Calculated properties

Crystal  Symmetry  Case  experiment  Theory  V/N [Å3/atom]
cubic SrTiO3  Pm-3m  +1.5% biaxial strain in the (001) plane  unstrained SrTiO3 (Pm-3m): volume 11.91 Å³/atom (diffraction)  PET-OMAD-S (machine-learned potential)  12.0
Na2MoO4  Fd-3m  +1.5% biaxial strain in the (111) plane  unstrained Na2MoO4 (Fd-3m): volume 13.50 Å³/atom (298 K, diffraction)  PET-MAD-S 1.6 (machine-learned potential)  13.5
Pb3Sb  Pmmm  -  -  DFT (LDA)  28.3
rhombohedral ordered Bi$_{2}$S$_{1.5}$Te$_{1.5}$  R3m, No. 160  -  -  PBE+D3(BJ)  29.2
Ta2CS  R-3m  -2.4% biaxial strain in the (10-10) plane  -  DFT-PBEsol  13.1
roquesite (copper indium disulfide)  -  uniaxial strain ε = +0.75% along [110]  unstrained CuInS2 (I-42d): volume 21.22 Å³/atom (diffraction)  DFT-PBEsol  20.9
orthorhombic CoNiAl$_{2}$  Pmn2$_{1}$, No. 31  -  -  PET-OMat-S (machine-learned potential)  12.8
monoclinic Er$_{4}$Eu$_{2}$Al$_{2}$Si$_{7}$  C2/m, No. 12  -  -  PBE+U  20.7